{"compound": "(11-20) MgCuP surface", "space_group": "P6_3mc", "system": "film thickness 7.9 Å", "method": "PBEsol", "calculated smallest direct gap [eV]": 0.917}
{"compound": "(001) Li9BiSb2 surface", "space_group": "Immm", "system": "film thickness 13.9 Å", "method": "GW (G0W0 from r2SCAN)", "calculated smallest direct gap [eV]": 1.725}
{"compound": "ZrTeS4", "space_group": "P2/m", "system": "sheet, 1 layer", "method": "HSE06+D3", "calculated smallest direct gap [eV]": 1.836}
{"compound": "Rb4KF5", "space_group": "I4/m", "method": "HSE06", "calculated smallest direct gap [eV]": 7.625}
{"compound": "(100) tetragonal barium yttrium tantalate surface", "system": "film thickness 11.8 Å", "method": "PBEsol", "calculated smallest direct gap [eV]": 3.419, "measured": "bulk Ba2YTaO6 (Fm-3m): band gap 4.6 eV (powder, diffuse reflectance)"}
{"compound": "MgLa2ZrO6", "space_group": "P21/c", "method": "TM", "calculated smallest direct gap [eV]": 4.388}
{"compound": "(010) InTiF5 surface", "space_group": "Imm2", "system": "film thickness 4.5 Å", "method": "HSE12", "calculated smallest direct gap [eV]": 4.631}
{"compound": "ScTaO4", "space_group": "P2/m", "system": "sheet, 2 layers", "method": "rVV10", "calculated smallest direct gap [eV]": 3.368}
{"compound": "(001) TlZnCl3 surface", "space_group": "C2/m", "system": "film thickness 14.6 Å", "method": "vdW-DF3-opt1", "remark": "doubtful: the cell may not be fully relaxed", "calculated smallest direct gap [eV]": 4.098}
{"compound": "Ge3AsP2", "space_group": "C2/m", "system": "2D slab, 1 layer thick", "method": "HSE06+D3(BJ)", "calculated smallest direct gap [eV]": 2.552}
{"compound": "Rb4OBr2", "space_group": "I4/mmm", "method": "HSE03", "calculated smallest direct gap [eV]": 1.506}
{"compound": "Tl2O2ClBr", "space_group": "Pmm2", "system": "2D slab, layer count 3", "method": "MS1", "calculated smallest direct gap [eV]": 0.723}
{"compound": "Mg2C", "space_group": "Fm-3m", "system": "(111) surface, 15.7 Å film", "method": "HSE06", "calculated smallest direct gap [eV]": 1.454}
{"compound": "BaMg2O3", "space_group": "Immm", "system": "(100) surface, 5.3 Å film", "method": "PBEsol", "calculated smallest direct gap [eV]": 1.916}
{"compound": "Ga4N3P", "system": "(11-20) film, about 8 Å thick (on the ordered crystal's own axes)", "method": "HSE12", "calculated smallest direct gap [eV]": 1.548}
{"compound": "Sn2PtS4Se2", "space_group": "Cm", "method": "rev-vdW-DF2", "calculated smallest direct gap [eV]": 1.443}
{"compound": "Li2Nb2Se3S", "space_group": "P3m1", "system": "(11-20) surface, 5.2 Å film", "method": "PBEsol", "remark": "doubtful: the gap is so narrow that the bands may be crossed or inverted", "calculated smallest direct gap [eV]": 0.085}
{"compound": "Ca2AlBiO6", "space_group": "P2_1/c", "method": "LDA", "calculated smallest direct gap [eV]": 2.022}
{"compound": "(11-20) Na4AgI5 surface", "space_group": "R-3m", "system": "film thickness 4.5 Å", "method": "HSE06", "calculated smallest direct gap [eV]": 3.882}
{"compound": "(10-10) NaClF2 surface", "space_group": "R-3m", "system": "film thickness 7.5 Å", "method": "HSE06", "calculated smallest direct gap [eV]": 3.693}
{"compound": "(010) Ga2AlBAs4 surface", "space_group": "Cm", "system": "film thickness 9.6 Å", "method": "HISS", "calculated smallest direct gap [eV]": 1.824}
{"compound": "Na2PtS2", "space_group": "Cmc2_1", "method": "HSE06", "calculated smallest direct gap [eV]": 2.805}
{"compound": "Ag2CdI4", "space_group": "I-42m", "system": "(101) surface, 5.7 Å film", "method": "HSE06", "calculated smallest direct gap [eV]": 3.630}
{"compound": "CsLiI2", "space_group": "P4/nmm", "system": "(100) surface, 11.0 Å film", "method": "HSE06", "calculated smallest direct gap [eV]": 4.851}